LAK predicts that GaY5N6 [Amm2] has an electron effective mass of 0.35 m_0.
GFN1-xTB (tight binding) gives GeC [P63/mmc] (remark: doubtful: it relaxed to a cell whose proportions differ from the given one's by over 8%) an electron effective mass of 0.51 m_0.
r²SCAN predicts that Pb2SbBr [P3m1] (+1.5% biaxial strain in the (0001) plane) has an electron effective mass of 0.38 m_0.
GGA-PBEsol predicts that HfO2 [Pca21] (+0.8% uniaxial strain along [010]) has an electron effective mass of 2.05 m_0.
When SrTiO3 (I4/mcm) is measured, the electron mass is 1.5 m_e (single crystal, quantum oscillations). GGA-PBE gives tetragonal SrTiO3 [I4/mcm] an electron effective mass of 0.62 m_0.
mBJ predicts that In2Al8P5Sb5 [Cm] (+1.5% uniaxial strain along [010]) has an electron effective mass of 0.49 m_0.
r²SCAN predicts that W2MoO9 [P-3m1] (-1.2% biaxial strain in the (11-20) plane) (remark: doubtful) has an electron effective mass of 0.24 m_0.
GGA-PBE predicts that Ge4STeSe2 [Pm] (-1.5% biaxial strain in the (001) plane, other dimensions held) has an electron effective mass of 0.25 m_0.
TPSS gives SnWO5 [Cc] (remark: doubtful) an electron effective mass of 1.41 m_0.
revPBE predicts that KBiTi2O6 [Fm-3m] (at 8 GPa) has an electron effective mass of 0.29 m_0.
PBE+U gives BaSnTi2O6 [P4/mmm] (remark: doubtful) an electron effective mass of 0.71 m_0.
WC gives Li2RhAlO4 [P-3m1] an electron effective mass of 0.89 m_0.
DFT-LDA gives NaCl-type NaH an electron effective mass of 0.45 m_0.
GGA-PBEsol gives Al4HfTiO10 [Amm2] (-1.2% biaxial strain in the (001) plane) an electron effective mass of 4.20 m_0.
rVV10 predicts that Ge4NF4Cl [Cm] has an electron effective mass of 0.60 m_0.
DFT-LDA gives MgGeO3 [P4mm] an electron effective mass of 0.24 m_0.
r²SCAN predicts that HfGeZrTiO8 [I-4] (+1.6% biaxial strain in the (001) plane) has an electron effective mass of 2.64 m_0.
GGA-PBE predicts that Ba3In2O6 [I4/mmm] has an electron effective mass of 0.30 m_0.
GGA-PBE predicts that Zn4PTe2Br [Pmm2] has an electron effective mass of 0.12 m_0.
GGA-PBEsol gives Pb2HfSnO6 [P4/mmm] an electron effective mass of 0.28 m_0.
LAK predicts that scheelite HfGeO4 has an electron effective mass of 0.78 m_0.
GGA-PBE gives Ge3Sn3N8 [Pm] (+2% uniaxial strain along [001], other dimensions held) an electron effective mass of 0.12 m_0.
PBE+D3(BJ) gives bulk Janus 3R-MoSSe (+2% biaxial strain in the (0001) plane) (remark: doubtful) an electron effective mass of 0.70 m_0.
GGA-PBE gives Ba2ZrSnO6 [P4/mmm] an electron effective mass of 0.30 m_0.
r²SCAN gives Na2LiS3 [Amm2] (+2% biaxial strain in the (001) plane) an electron effective mass of 0.37 m_0.
MS2 predicts that ScY2Al2N5 [R3m] (on the lattice of ScIn2Al2N5) has an electron effective mass of 0.34 m_0.
GGA-PBE gives LaYGa2O6 [R32] an electron effective mass of 0.49 m_0.
GGA-PBE gives TiSiC2 [R3m] an electron effective mass of 0.81 m_0.
DFT-LDA predicts that Li2SrGeS4 [I-42m] (-0.8% biaxial strain in the (001) plane) has an electron effective mass of 0.40 m_0.
GGA-PBE gives Sc2InAlN4 [Pmmm] (at 20 GPa) an electron effective mass of 0.25 m_0.
DFT-LDA gives a nanosheet of SnTe (remark: doubtful) an electron effective mass of 0.07 m_0.
r²SCAN predicts that RuIn3 [P42/mnm] (+3% uniaxial strain along [001]) has an electron effective mass of 0.77 m_0.